DFT results

Calculations on SrLiAuGeS$_2$Se$_2$ in #1 with SevenNet-l3i5 (machine-learned potential) yield a V/N of 25.1 Å^3/atom. Calculations on LiAg$_2$Al$_3$Te$_6$ (lithium silver aluminum telluride) in #157 with LC-ωPBE yield a V/N of 25.5 Å^3/atom. Calculations on Ga$_5$AlAs$_4$Sb$_2$ in #25 with SCAN+rVV10 yield a V/N of 24.5 Å^3/atom. With hybrid DFT (HSE06), we obtain for CaAlGa$_3$O$_7$ (calcium aluminum gallium oxide) in #1 (+2% uniaxial strain along [010]) a V/N of 13.4 Å^3/atom. Calculations on Cs$_2$ScInI$_4$Br$_2$ in #2 with DFT (LDA) yield a V/N of 39.2 Å^3/atom. Calculations on ordered CdSe$_{0.125}$Te$_{0.875}$ in #115 with PBEsol+D3(BJ) yield a V/N of 32.4 Å^3/atom. Calculations on CaReF$_6$ (calcium rhenium fluoride) in #148 (+2% biaxial strain in the (11-20) plane) with HSEsol yield a V/N of 18.4 Å^3/atom. With r2SCAN+rVV10, we obtain for h-BN in #194 (-0.75% uniaxial strain along [1-100]) a V/N of 8.8 Å^3/atom. Experimentally, unstrained BN (P63/mmc) has a volume of 9.04 Å³/atom (diffraction). Calculations on smithsonite (ZnCO3) in R-3c (-2% biaxial strain in the (11-20) plane) with PET-MAD-S 1.6 (machine-learned potential) yield a V/N of 9.1 Å^3/atom. As measured, unstrained ZnCO3 (R-3c) has a volume of 9.39 Å³/atom (diffraction). Calculations on Sr3MgO in Pm-3m with vdW-DF yield a V/N of 30.3 Å^3/atom. With PET-MAD-S 1.6 (machine-learned potential), we obtain for CuGe2P3 in Imm2 a V/N of 19.2 Å^3/atom. Calculations on rock-salt BaO in Fm-3m (+1% biaxial strain in the (001) plane) with PET-OMat-S (machine-learned potential) yield a V/N of 22.4 Å^3/atom. Calculations on antiperovskite Mg$_3$NAs (at 2.5 GPa) with SevenNet-l3i5 (machine-learned potential) yield a V/N of 14.8 Å^3/atom. With vdW-DF3-opt1, we obtain for InGa$_5$As$_5$Sb in #156 a V/N of 24.8 Å^3/atom. With MACE-MPA-0+D3(BJ) (machine-learned potential), we obtain for AgLiCdO$_2$ (silver lithium cadmium oxide) in #12 a V/N of 13.1 Å^3/atom. Calculations on the Nb-Ag compound Nb$_8$Ag in #139 (-0.5% biaxial strain in the (001) plane) with hybrid DFT (HSE06) yield a V/N of 17.8 Å^3/atom.